{"formula": "titanium tantalum niobium nitride (TiTaNb5N7)", "sg": "Cm, monoclinic", "xc": "PBEsol", "density of states within about 0.4 eV of the Fermi energy [states/eV per atom]": 0.414}
{"formula": "zirconium niobium nitride (Zr2NbN3)", "sg": "C2/m, monoclinic", "xc": "PBEsol", "density of states within about 0.4 eV of the Fermi energy [states/eV per atom]": 0.381}
{"formula": "molybdenum tungsten aluminum nitride (MoWAl2N4)", "sg": "P3m1, trigonal", "case": "-0.75% uniaxial strain along [0001]", "xc": "PBEsol", "density of states within about 0.4 eV of the Fermi energy [states/eV per atom]": 0.586, "energy relative to the unstrained structure [meV atom⁻¹]": 0.983, "uniaxial tensile stress (negative in compression) [GPa]": -3.318}
{"formula": "LiMg14Ti intermetallic", "sg": "Amm2, orthorhombic", "xc": "PBE", "density of states within about 0.4 eV of the Fermi energy [states/eV per atom]": 0.564, "spin polarisation near the Fermi level [%]": 4.25, "max. atomic spin moment ms [μ_B]": 0.694}
{"formula": "zeta phase FeZn13", "case": "+1.6% biaxial strain in the (001) plane", "xc": "r2SCAN", "density of states within about 0.4 eV of the Fermi energy [states/eV per atom]": 0.265}
{"formula": "ScRh6C2S2", "sg": "Pm, monoclinic", "case": "on the lattice of ScRh6C2Se2", "xc": "BLYP", "density of states within about 0.4 eV of the Fermi energy [states/eV per atom]": 0.692}
{"formula": "barium yttrium copper oxide (Ba2YCu3O8)", "sg": "P4/mmm, tetragonal", "case": "at 4 GPa", "xc": "r2SCAN", "density of states within about 0.4 eV of the Fermi energy [states/eV per atom]": 0.427}
{"formula": "indium lithium oxide (InLiO)", "sg": "P4/mmm, tetragonal", "xc": "PBEsol+U", "remark": "doubtful", "density of states within about 0.4 eV of the Fermi energy [states/eV per atom]": 0.161}
{"formula": "CoAg3Cu2Sn6 intermetallic", "sg": "P-3m1, trigonal", "case": "+1% uniaxial strain along [11-20]", "xc": "r2SCAN+rVV10", "density of states within about 0.4 eV of the Fermi energy [states/eV per atom]": 0.423}
{"formula": "VSTe", "sg": "P3m1, trigonal", "case": "on the lattice of HfSTe", "xc": "rVV10", "density of states within about 0.4 eV of the Fermi energy [states/eV per atom]": 0.918, "spin polarisation near the Fermi level [%]": 74.68, "max. atomic spin moment ms [μ_B]": 1.447}
{"formula": "PtNi5 intermetallic", "sg": "Cmmm, orthorhombic", "case": "spins ferromagnetic", "xc": "PBE", "density of states within about 0.4 eV of the Fermi energy [states/eV per atom]": 1.502, "spin polarisation near the Fermi level [%]": -64.77, "max. atomic spin moment ms [μ_B]": 0.747}
{"formula": "FeZnAsCl", "sg": "Cm, monoclinic", "case": "+2.4% biaxial strain in the (001) plane, other dimensions held", "xc": "PBE+D3(BJ)", "remark": "doubtful", "density of states within about 0.4 eV of the Fermi energy [states/eV per atom]": 0.729}
{"formula": "cobalt rhodium nickel phosphide (Co2RhNiP2)", "sg": "P-62m, hexagonal", "case": "-1% uniaxial strain along [0001]", "xc": "r2SCAN", "remark": "doubtful", "density of states within about 0.4 eV of the Fermi energy [states/eV per atom]": 0.592, "spin polarisation near the Fermi level [%]": -60.96}
{"formula": "tantalum niobium oxide (TaNb3O8)", "sg": "Cmmm, orthorhombic", "xc": "PBEsol", "density of states within about 0.4 eV of the Fermi energy [states/eV per atom]": 0.455, "shear modulus (VRH average) [GPa]": 97.88, "Hill-averaged Young's modulus [GPa]": 260.6}
{"formula": "Al3B5As8", "sg": "Cm, monoclinic", "case": "-1% biaxial strain in the (010) plane", "xc": "r2SCAN+D4", "density of states within about 0.4 eV of the Fermi energy [states/eV per atom]": 0.053}
{"formula": "InBiGaAlSb4", "sg": "Aem2, orthorhombic", "case": "-3% biaxial strain in the (100) plane, other dimensions held", "xc": "PBEsol", "density of states within about 0.4 eV of the Fermi energy [states/eV per atom]": 0.273, "energy relative to the unstrained structure [meV atom⁻¹]": 19.76, "⟨σ∥⟩ (tension positive) [GPa]": -3.247}
{"formula": "hafnium zirconium niobium sulfide (HfZr2NbS8)", "sg": "Pmm2, orthorhombic", "xc": "AM05", "remark": "doubtful", "density of states within about 0.4 eV of the Fermi energy [states/eV per atom]": 0.328}
{"formula": "Sr2Hg2CTe", "sg": "P-6, hexagonal", "case": "at 1.5 GPa", "xc": "BLYP", "density of states within about 0.4 eV of the Fermi energy [states/eV per atom]": 0.274}
{"formula": "In4B4As3Sb5", "sg": "Pmm2, orthorhombic", "case": "+1.5% uniaxial strain along [100], other dimensions held", "xc": "r2SCAN", "density of states within about 0.4 eV of the Fermi energy [states/eV per atom]": 0.145, "energy relative to the unstrained structure [meV atom⁻¹]": 1.546, "uniaxial tensile stress (negative in compression) [GPa]": 1.457}
{"formula": "InB5N6", "sg": "P-6m2, hexagonal", "xc": "LDA", "remark": "doubtful", "density of states within about 0.4 eV of the Fermi energy [states/eV per atom]": 0.088}
{"formula": "Fe2PtPd intermetallic", "sg": "Pmm2, orthorhombic", "case": "on the lattice of Fe2PtNi", "xc": "PW91", "density of states within about 0.4 eV of the Fermi energy [states/eV per atom]": 0.824, "spin polarisation near the Fermi level [%]": -24.05, "max. atomic spin moment ms [μ_B]": 2.905}
{"formula": "W3TaS4Se4", "sg": "P3m1, trigonal", "case": "+0.8% biaxial strain in the (0001) plane", "xc": "GFN1-xTB (tight binding)", "density of states within about 0.4 eV of the Fermi energy [states/eV per atom]": 0.281, "energy relative to the unstrained structure [meV atom⁻¹]": 1.434, "⟨σ∥⟩ (tension positive) [GPa]": 1.604}
{"formula": "yttrium titanium copper oxide (YTi4Cu3O12)", "sg": "Im-3, cubic", "xc": "PBE", "density of states within about 0.4 eV of the Fermi energy [states/eV per atom]": 0.199, "max. atomic spin moment ms [μ_B]": 0.425}
{"formula": "WSbO4", "sg": "I41/a, tetragonal", "xc": "WC", "density of states within about 0.4 eV of the Fermi energy [states/eV per atom]": 0.443}
{"formula": "β-Fe2PO5", "sg": "I41/amd, tetragonal", "case": "at 5 GPa", "xc": "LDA", "density of states within about 0.4 eV of the Fermi energy [states/eV per atom]": 0.554, "max. atomic spin moment ms [μ_B]": 3.826, "experimental value": "Fe2PO5 (Pnma) at ambient pressure: ordered moment 4.22 μB (for Fe, the larger of two iron sites, at 12.1 K)"}
{"formula": "tantalum iridium oxide (TaIrO4)", "sg": "Pmn21, orthorhombic", "xc": "LDA", "density of states within about 0.4 eV of the Fermi energy [states/eV per atom]": 0.360}
{"formula": "SnGeSi4P8", "sg": "Pm", "case": "on the lattice of SnGeSi4As8", "xc": "PBE", "density of states within about 0.4 eV of the Fermi energy [states/eV per atom]": 0.269}
{"formula": "Ni5Au7AgIn3 intermetallic", "sg": "Amm2, orthorhombic", "xc": "PBEsol", "density of states within about 0.4 eV of the Fermi energy [states/eV per atom]": 0.627}
{"formula": "HfNb5CN5", "sg": "P3m1, trigonal", "case": "at 8 GPa", "xc": "PBEsol", "density of states within about 0.4 eV of the Fermi energy [states/eV per atom]": 0.395}
{"formula": "Ti3NbCo12 intermetallic", "sg": "Cmmm, orthorhombic", "case": "-2.25% biaxial strain in the (010) plane", "xc": "PBE", "density of states within about 0.4 eV of the Fermi energy [states/eV per atom]": 1.148}
{"formula": "NbMo7N8", "sg": "P3m1", "case": "-1% uniaxial strain along [0001]", "xc": "PBEsol", "density of states within about 0.4 eV of the Fermi energy [states/eV per atom]": 0.427, "energy relative to the unstrained structure [meV atom⁻¹]": 1.996, "uniaxial tensile stress (negative in compression) [GPa]": -6.489}
{"formula": "CaCdNi5Zn5 intermetallic", "sg": "P3m1, trigonal", "xc": "r2SCAN", "density of states within about 0.4 eV of the Fermi energy [states/eV per atom]": 0.604}